Computed values

According to r²SCAN, the (100) surface plane of tetragonal Ba3TiO5 in I4/mcm (terminated by Ba over 2 O, from the bulk band edges) has a valence band maximum below the vacuum level of 2.06 eV.
According to HSE06, the (130) surface plane of orthorhombic MnTiSb2O8 in Cmmm (terminated by a half-occupied layer of Sb over 2 O, from the bulk band edges) has a valence band maximum below the vacuum level of 5.85 eV.
At the r²SCAN+rVV10 level, the (10-1) surface of CaBiCuSe3 in P21/m (ending in Ca over Se, from the bulk band edges) shows a valence band maximum below the vacuum level of 3.56 eV.
According to r²SCAN+rVV10, the (001) surface plane of triclinic K2SnSe3 in P-1 (terminated by Se over K, from the bulk band edges) has a valence band maximum below the vacuum level of 5.07 eV.
According to HSE06, the (100) surface plane of zinc blende ZnS (terminated by a half-occupied layer of Zn over S, from the bulk band edges) has a valence band maximum below the vacuum level of 6.22 eV. In the lab, ZnS (F-43m) shows an ionisation energy of 7.5 eV ((110) face, photoemission).
At the HSE06 level, the (110) surface plane of orthorhombic ordered GeTe0.25Se0.75 in Pmn21 (terminated by GeSe over Ge, from the bulk band edges) shows a valence band maximum below the vacuum level of 4.75 eV.
According to HSE06, the (101) surface of Sr3Fe2O5 in Immm (ending in half a plane of Sr over Sr and O, from the bulk band edges) has a valence band maximum below the vacuum level of 2.43 eV.
At the r²SCAN level, the (21-34) surface plane of rhombohedral ZrNb3O6 in R-3 (terminated by Zr0.5Nb0.5O2 (out of ZrNb3O6) over Zr0.5Nb2.5O4 (out of ZrNb3O6) and ZrNb3O6, from the bulk band edges) shows a valence band maximum below the vacuum level of 3.50 eV.
According to r²SCAN+U, the (2-1-14) surface of MnInGaF6 in P312 (ending in 2 F (out of MnInGaF4) over F, MnInGaF2 (out of MnInGaF4) and F, from the bulk band edges) has a valence band maximum below the vacuum level of 6.44 eV.
At the r²SCAN+rVV10 level, the (011) surface plane of monoclinic Na3GeTe3 in P21/c (terminated by Na over Na, from the bulk band edges) shows a valence band maximum below the vacuum level of 4.24 eV.
According to HSE06, the (21-31) surface plane of rhombohedral Y6ZrO12 in R-3 (terminated by O (out of 3 O) over 3 O and O, from the bulk band edges) has a valence band maximum below the vacuum level of 7.00 eV.
At the r²SCAN level, the (20-1) surface of BiO2 in C2/c (ending in half a plane of Bi over 2 O, from the bulk band edges) shows a valence band maximum below the vacuum level of 6.02 eV.
At the r²SCAN level, the (101) surface plane of triclinic K6Pb2O5 in P-1 (terminated by KPbO over O, from the bulk band edges) shows a valence band maximum below the vacuum level of 3.67 eV.
According to r²SCAN+U, the (1-11) surface plane of rhodonite (CaMn4Si5O15) (terminated by O over Mn (out of MnSiO2), O (out of MnO), Mn (out of MnO), SiO2 (out of MnSiO2), O and O, from the bulk band edges) has a valence band maximum below the vacuum level of 5.48 eV.
According to HSE06, the (10-10) surface plane of trigonal CaAlSiH in P3m1 (terminated by AlH over Si, from the bulk band edges) has a valence band maximum below the vacuum level of 5.57 eV.
According to r²SCAN, the (100) surface plane of monoclinic Ba2MgB2S6 in C2/m (terminated by S over Ba, from the bulk band edges) has a valence band maximum below the vacuum level of 4.67 eV.
At the r²SCAN level, the (11-20) surface plane of hexagonal Cs3B6H12Se4Br in P63mc (terminated by 2 H over Cs, from the bulk band edges) shows a valence band maximum below the vacuum level of 5.47 eV.
According to HSE06, the (010) surface plane of monoclinic ordered Rb0.5Li0.5F in C2/c (terminated by 2 Rb over F, from the bulk band edges) has a valence band maximum below the vacuum level of 7.51 eV.
According to HSE06, the (100) surface plane of orthorhombic Na5MnO4 in Pmn21 (terminated by NaMnO2 over Na, from the bulk band edges) has a valence band maximum below the vacuum level of 4.51 eV.
At the HSE06 level, the (011) surface plane of orthorhombic BaGdAuSe3 in Cmcm (terminated by Au over Se, from the bulk band edges) shows a valence band maximum below the vacuum level of 5.62 eV.
At the r²SCAN level, the (10-1) surface of AgPO3 in P21/c (ending in O over Ag, PO2, O and P, from the bulk band edges) shows a valence band maximum below the vacuum level of 6.65 eV.
At the HSE06 level, the (010) surface plane of monoclinic C2H7FeO8P in P21/c (terminated by H over O, from the bulk band edges) shows a valence band maximum below the vacuum level of 5.31 eV.
At the r²SCAN level, the (001) surface plane of triclinic potassium plumbite (K2PbO2) in P-1 (terminated by K over Pb, from the bulk band edges) shows a valence band maximum below the vacuum level of 3.05 eV.
At the r²SCAN+rVV10 level, the (110) surface plane of triclinic C14H16N2O8Zn in P-1 (terminated by 2 H (out of 3 H) over H, from the bulk band edges) shows a valence band maximum below the vacuum level of 5.89 eV.
At the HSE06 level, the (100) surface plane of monoclinic BaVAs2O8 in P21/c (terminated by O over O, O and BaAs, from the bulk band edges) shows a valence band maximum below the vacuum level of 8.15 eV.
At the HSE06 level, the (010) surface plane of monoclinic SbSe2 in C2/m (terminated by SbSe2 over SbSe2, from the bulk band edges) shows a valence band maximum below the vacuum level of 5.35 eV.
At the r²SCAN+rVV10 level, the (100) surface plane of cubic Cd3BeSe4 in P-43m (terminated by a half-occupied layer of Cd over 2 Se, from the bulk band edges) shows a valence band maximum below the vacuum level of 5.65 eV.
According to r²SCAN+rVV10, the (11-1) surface plane of triclinic C12H8Hg2I4N6 in P-1 (terminated by I (out of HgNI) over Hg (out of HgNI), I, H (out of CH3), CH2 (out of CH3) and 2 C, from the bulk band edges) has a valence band maximum below the vacuum level of 6.04 eV.
According to r²SCAN+rVV10, the (010) surface plane of monoclinic indium sulphide (In2S3) in Cc (terminated by InS2 over InS, from the bulk band edges) has a valence band maximum below the vacuum level of 6.02 eV.
According to r²SCAN, the (20-1) surface plane of monoclinic ordered CuGaTe0.5S1.5 in C2 (terminated by Cu over S, from the bulk band edges) has a valence band maximum below the vacuum level of 5.13 eV.
At the HSE06 level, the (001) surface plane of triclinic UV3O10 in P-1 (terminated by O over O, from the bulk band edges) shows a valence band maximum below the vacuum level of 8.84 eV.
At the r²SCAN+rVV10 level, the (001) surface plane of monoclinic KPrSiS4 in P21 (terminated by K over S, from the bulk band edges) (remark: 4f levels left out) shows a valence band maximum below the vacuum level of 4.60 eV.